r2SCAN run on Cd1 Pb1 S2 (space group P3m1, no. 156), P = 4 GPa finished: unit-cell edge length a = 4.058 angstrom, lattice parameter c = 7.745 angstrom, mass density = 5.771 g/cm3, mean nearest-neighbour distance = 2.557 angstrom, minimum distance from S to its nearest neighbors = 2.482 angstrom, longest S bond length in the first coordination shell = 2.724 angstrom
PBE+D3(BJ) run on PdTaNbS6 (space group Cm) finished: unit-cell edge length a = 11.56 angstrom, length of lattice vector b = 3.240 angstrom, lattice parameter c = 9.820 angstrom, mass density = 5.696 g/cm3, mean nearest-neighbour distance = 2.399 angstrom, β angle of the conventional unit cell = 114.8 degrees
PBE run on Cu2 K1 Nb1 Se4 (space group Ama2, no. 40) finished: unit-cell edge length a = 7.836 angstrom, length of lattice vector b = 19.32 angstrom, lattice parameter c = 5.733 angstrom, mass density = 4.399 g/cm3, mean nearest-neighbour distance = 2.571 angstrom, minimum distance from Nb to its nearest neighbors = 2.423 angstrom; vs experiment: a = 7.645, b = 18.791, c = 5.663 Å (diffraction, on the paper's own axes)
PBE run on Ga1 Ru1 (space group P4/mmm, no. 123), P = 3 GPa finished: unit-cell edge length a = 3.012 angstrom, lattice parameter c = 3.016 angstrom, mass density = 10.37 g/cm3, mean nearest-neighbour distance = 2.609 angstrom, ⟨d⟩ from the Ru site to its 12 NNs = 2.744 angstrom
PBE+D3(BJ) run on beta-indium monoselenide (space group P6_3/mmc, no. 194) finished: unit-cell edge length a = 4.029 angstrom, lattice parameter c = 16.77 angstrom, mass density = 5.457 g/cm3, mean nearest-neighbour distance = 2.660 angstrom, min. NN distance for In = 2.660 angstrom; vs experiment: a = 4.005, c = 16.66 Å (beta polytype, hexagonal, single crystal, X-ray diffraction), density = 5.55 g/cm³ (hexagonal)
PBEsol run on SnGeSi (space group P-3m1), -0.75% uniaxial strain along [11-20] finished: unit-cell edge length a = 4.151 angstrom, lattice parameter c = 10.24 angstrom, mass density = 4.793 g/cm3, mean nearest-neighbour distance = 2.464 angstrom, minimum distance from Sn to its nearest neighbors = 2.582 angstrom, longest Sn bond length in the first coordination shell = 2.805 angstrom
PBEsol run on Co3 Ge1 Ru1 Si3 (space group R3, no. 146), (0001) biaxial strain, ε = +1.5% finished: unit-cell edge length a = 6.446 angstrom, lattice parameter c = 7.829 angstrom, mass density = 7.687 g/cm3, mean nearest-neighbour distance = 2.326 angstrom, minimum distance from Si to its nearest neighbors = 2.314 angstrom, longest Si bond length in the first coordination shell = 2.896 angstrom
PBEsol run on ScMoGa2 (space group Pmm2), +1% biaxial strain in the (001) plane finished: unit-cell edge length a = 2.886 angstrom, length of lattice vector b = 4.537 angstrom, lattice parameter c = 5.172 angstrom, mass density = 6.874 g/cm3, mean nearest-neighbour distance = 2.779 angstrom, minimum distance from Ga to its nearest neighbors = 2.736 angstrom
r2SCAN run on ordered Ta0.2Nb0.8N (space group P-6m2, no. 187), uniaxially strained by -1% along [11-20] finished: unit-cell edge length a = 2.950 angstrom, lattice parameter c = 14.41 angstrom, mass density = 9.580 g/cm3, mean nearest-neighbour distance = 2.221 angstrom, minimum distance from Ta to its nearest neighbors = 2.218 angstrom, longest Ta bond length in the first coordination shell = 2.229 angstrom
PBEsol run on ScGaO3 (space group P63/mmc), +2% biaxial strain in the (0001) plane finished: unit-cell edge length a = 3.355 angstrom, lattice parameter c = 11.49 angstrom, mass density = 4.824 g/cm3, mean nearest-neighbour distance = 1.975 angstrom, minimum distance from Ga to its nearest neighbors = 1.928 angstrom, longest Ga bond length in the first coordination shell = 1.937 angstrom
PBE run on Al1 Ga2 In1 O6 (space group R3, no. 146), (0001) biaxial strain, ε = +1% finished: unit-cell edge length a = 5.194 angstrom, lattice parameter c = 13.56 angstrom, mass density = 5.932 g/cm3, mean nearest-neighbour distance = 1.964 angstrom, minimum distance from Ga to its nearest neighbors = 1.959 angstrom, longest Ga bond length in the first coordination shell = 2.143 angstrom
PBE run on Ca2WMoO8 (space group C2), -1.2% uniaxial strain along [010] finished: unit-cell edge length a = 11.46 angstrom, length of lattice vector b = 6.483 angstrom, lattice parameter c = 4.990 angstrom, mass density = 4.757 g/cm3, mean nearest-neighbour distance = 1.912 angstrom, minimum distance from W to its nearest neighbors = 1.810 angstrom
r2SCAN+rVV10 run on cupric oxide (space group Cmce, no. 64), (001) biaxial strain, ε = +1.2% finished: unit-cell edge length a = 3.954 angstrom, length of lattice vector b = 5.259 angstrom, lattice parameter c = 7.774 angstrom, mass density = 6.538 g/cm3, mean nearest-neighbour distance = 1.947 angstrom, minimum distance from O to its nearest neighbors = 1.947 angstrom; vs experiment: unstrained CuO (monoclinic, C2/c): density = 6.4 g/cm³ (298 K)
PBEsol run on Bi2 Ni3 Sn2 (space group C2/m, no. 12) finished: unit-cell edge length a = 12.41 angstrom, length of lattice vector b = 4.085 angstrom, lattice parameter c = 5.446 angstrom, mass density = 10.42 g/cm3, mean nearest-neighbour distance = 2.626 angstrom, β angle of the conventional unit cell = 106.4 degrees
r2SCAN+D3(BJ) run on Mo1 S8 Ta2 W1 (space group Pmm2, no. 25), (010) biaxial strain, ε = -2% finished: unit-cell edge length a = 3.188 angstrom, length of lattice vector b = 12.28 angstrom, lattice parameter c = 5.533 angstrom, mass density = 6.888 g/cm3, mean nearest-neighbour distance = 2.409 angstrom, minimum distance from S to its nearest neighbors = 2.404 angstrom
PBEsol run on Hf2 O6 Zr1 (space group P-3m1, no. 164) finished: unit-cell edge length a = 3.561 angstrom, lattice parameter c = 8.723 angstrom, mass density = 9.435 g/cm3, mean nearest-neighbour distance = 2.172 angstrom